## Ru2IrCo(100) surface [I4/mmm, #139], 5.6 Å thin film
SevenNet-l3i5 (machine-learned potential) results
E_surf: 3.0 J/m^2

## L10 NiCu
DFT-PBE results
lattice parameter a: 2.508 Å
lattice parameter c: 3.609 Å
calculated density: 8.938 g/cc
nearest-neighbor distance averaged over all atoms: 2.508 Å
shortest interatomic distance: 2.508 Å

## Ga3AsSb2(11-20) surface [P3m1, #156], 8.6 Å thin film
DFT-PBE results
electron affinity (EA): 4.0 eV

## NbW2SiGe5 [Cm, #8]
DFT-PBEsol results
E_f: -0.2 eV/atom

## ordered Mg0.5Cd0.5S [P3m1, #156]
DFT-PBEsol results
average volume per atom: 24 Å3/atom

## MoTe2 [P21/m]
PBE+D3(BJ) results
average layer-to-layer distance: 6.582 Å

## InGa5As2Sb4 [P1, #1], neutral As_Sb defect (site 1 of 4), 24-atom supercell
DFT-PBE results
calculated energy gap between occupied and unoccupied states: 0.047 eV

## GaAl2As3 [P3m1, #156]
PET-OMat-S (machine-learned potential) results
E_f: -0.4 eV/atom

## NbMoC2 [P-3m1, #164], neutral Nb_Mo defect, 36-atom supercell
r2SCAN+rVV10 results
electronic density of states near the Fermi level (within about 0.4 eV): 0.556 states/eV per atom

## WSeTe [P6_3mc, #186], nanosheet, 2 ML
DFT (LDA) results
remark: doubtful
hole effective mass (harmonic mean over directions): 0.545 mₑ

## PtNiTe2(10-10) surface [P-3m1, #164], 14.5 Å thin film
optB88-vdW results
work function Φ: 4.8 eV

## ZnSiN2 [P3m1], (11-20) surface, 6.1 Å film
DFT (LDA) results
electron affinity (EA): 4.1 eV

## H2Al2SO3, neutral S vacancy in a sheet, 32-atom cell
PBE+D3(BJ) results
remark: doubtful
electron affinity (EA): 1.3 eV

## NaBiS2(11-20) surface [R-3m, #166], 6.1 Å thin film
DFT-r2SCAN results
E_vac − E_VBM: 4.6 eV

## rock-salt PbSe [Fm-3m], (110) surface, 6.6 Å film
DFT-r2SCAN results
nearest-neighbor distance averaged over all atoms: 3.011 Å
height difference between the highest and lowest nuclei in the film: 4.176 Å
shortest interatomic distance: 3.000 Å

## α-PbO2-type SnO2(010) surface, 11.7 Å thin film
revPBE+D3(BJ) results
E_vac − E_VBM: 7.1 eV
measured: SnO2 (rutile, P42/mnm): ionisation energy 8.5 eV

## La2AuZn [P4/mmm, #123]
PET-OMat-S (machine-learned potential) results
B_0: 51 GPa

## Ta4NbVC4 [C2/m, #12]
DFT-PBE results
electronic density of states near the Fermi level (within about 0.4 eV): 0.383 states/eV per atom

## ordered Cd0.75Hg0.25Se0.5Te0.5 [Pmm2, #25], biaxial ε_∥ = -1% on (001) ≡ {001}_tet
DFT (LDA) results
lattice parameter a: 4.380 Å
unit-cell edge length b: 4.383 Å
lattice parameter c: 12.56 Å

## Au2O3(010) surface [Fdd2, #43], 13.0 Å thin film
PW91 results
electron affinity (EA): 6.3 eV

## W3Ge2Si4 [C2/m]
DFT-PBE results
E_f: -0.2 eV/atom

## TiPdGe(10-10) surface [P-62m, #189], 18.9 Å thin film
optB88-vdW results
calculated bandgap energy: 0.0 eV

## face-centered cubic Ru, neutral V_Ru defect, supercell size: 27 atoms, reference: pure elements
DFT-PBEsol results
ΔE_f: 2.8 eV

## Ba2TiSnO6 [Amm2, #38], neutral V_O defect (next to 2 Sn), supercell size: 30 atoms, reference: pure elements
DFT-PBE results
remark: doubtful: it includes the strain energy of another functional's geometry
ΔE_f: 3.6 eV

## orthorhombic InS [Pnnm, #58]
DFT-PBEsol results
average volume per atom: 23 Å3/atom
measured: volume 23.29 Å³/atom (diffraction)

## ordered Cd0.25Hg0.5Zn0.25S [Amm2, #38]
SevenNet-l3i5 (machine-learned potential) results
average volume per atom: 25 Å3/atom

## β-Y2Si2O7 [C2/m], Bi substituting for Si, 1 in 6
DFT-PBEsol results
net spin magnetization integrated over the cell: 0.999 μB
maximum local spin moment: 0.289 μB

## HfNb8N9 [I4_1md, #109], distant dopant pair
DFT-r2SCAN results
calculated widest DOS gap near the Fermi level E_F: 0.431 eV
calculated energy gap between occupied and unoccupied states: 0.000 eV

## PtSeTe(11-20) surface [P3m1, #156], 5.9 Å thin film
DFT-PBE results
work function Φ: 5.0 eV

## Y3NbO7 [Cmcm, #63]
DFT-PBE results
E_f: -3.4 eV/atom

## MgCu2-type SrAl2 [Fd-3m]
DFT-r2SCAN results
lattice parameter a: 8.265 Å
measured: a = 8.325 Å

## face-centered cubic Cu, Pd_Cu defect, 1-in-27 replacement
DFT-PBE results
electronic density of states near the Fermi level (within about 0.4 eV): 0.280 states/eV per atom